Computed values

crystal; space group; observed; theory; atomic volume [Å3/atom]
Mg2Co3Si; #194; -; r2SCAN meta-GGA; 13.2
BaHgS2; #26; volume = 27.86 Å³/atom (296 K, diffraction); r2SCAN+rVV10; 27.8
C15 CaPd2; -; -; r2SCAN meta-GGA; 18.8
Ca7Sb3O2; #65; -; vdW-DF-cx; 23.1
Al4SbP3; P-43m; -; HSE06 hybrid DFT; 22.5
Hf6C5; #12; -; r2SCAN+rVV10; 13.6
CeGeO4; #141; -; r2SCAN meta-GGA; 13.6
GdBiTe3; #160; -; r2SCAN meta-GGA; 36.2
Y8P3S4; #166; -; r2SCAN meta-GGA; 23.0
Pd8Se; #139; -; r2SCAN meta-GGA; 15.2
B20 FeGe; -; volume = 12.89 Å³/atom (diffraction); r2SCAN meta-GGA; 13.2
PrLuSe3; #63; volume = 25.67 Å³/atom (193 K, diffraction); r2SCAN meta-GGA; 26.4
ErZnAsO; #129; -; r2SCAN meta-GGA; 16.8
CdCoP2O7; #5; -; r2SCAN+U; 11.5
CaCd2O3; #71; -; r2SCAN meta-GGA; 13.2
Mg30MnVO32; #123; -; r2SCAN+U; 9.4
Sc3SiSe2; #12; -; r2SCAN meta-GGA; 20.6
TmCu2Ge2; #139; volume = 16.46 Å³/atom (diffraction); r2SCAN meta-GGA; 16.3
BaSnSb2; #140; -; r2SCAN+rVV10; 33.5
Cs3Nd(PO4)2; #11; -; HSEsol; 16.6
Y6Ga2Al; #62; -; r2SCAN meta-GGA; 26.4
Ti2Mn4Al3; #164; -; r2SCAN meta-GGA; 14.2
SnTa3S6; #193; -; r2SCAN meta-GGA; 21.2
Sc6OsSb2; #189; -; r2SCAN meta-GGA; 22.4
Ba3Sn2; #127; -; r2SCAN meta-GGA; 43.2
langasite-type Sr3Al3TaSi2O14; -; -; HSE06 hybrid DFT; 12.8
Mg2In2Se5; #164; -; r2SCAN meta-GGA; 26.3
Y5S4Br; #87; -; r2SCAN meta-GGA; 21.8
ErNi2P2; #139; -; r2SCAN+rVV10; 13.5
rock salt HfC; #225; -; GGA-PBEsol; 12.2
HgIn4P4S; #8; -; r2SCAN+rVV10; 25.5
MgBe2Se3; Cmc21; -; r2SCAN+rVV10; 19.7